Simulation summary

PBEsol predicts that Ga₄Al₃PAs₆ in R3m has a lattice constant a of 3.988 Å, a lattice constant c of 68.35 Å, a density of 4.447 g/cm³, a mean distance to the nearest neighbour of 2.433 Å, a shortest distance from P to its first shell of neighbours of 2.369 Å and a longest distance from P to its first shell of neighbours of 2.416 Å.

r²SCAN gives BaSi₂ in P6/mmm a volume of 25.4 Å³/atom. In experiments on it, the volume is 26.87 Å³/atom (diffraction).

rev-vdW-DF2 predicts that Sc3B5N8 in Pmm2 has a volume of 9.9 Å³/atom.

PBE predicts that BiSbSe3 in Immm has a density of states within about 0.2 eV of the Fermi level of 0.488 states/eV per atom.

LDA predicts that rock-salt CsI has a mean electron effective mass of 0.33 m_e. As measured, CsI (CsCl type, Pm-3m) has an electron mass of 0.96 m_e (polaron mass).

PBEsol predicts that Si₂CO₆ in C2 has a shortest distance from O to its first shell of neighbours of 1.388 Å and a longest distance from O to its first shell of neighbours of 1.617 Å.

PW91 predicts that BiAlO3 in R3m (-0.75% uniaxial strain along [11-20]) has a mean electron effective mass of 0.31 m_e.

rev-vdW-DF2 gives W3MoSe8 in P-6m2 (+2% uniaxial strain along [11-20]) a hole mass (harmonic mean over directions) of 0.911 m_e, an energy relative to the unstrained cell of 4.178 meV/atom and a uniaxial stress, positive in tension of 3.259 GPa.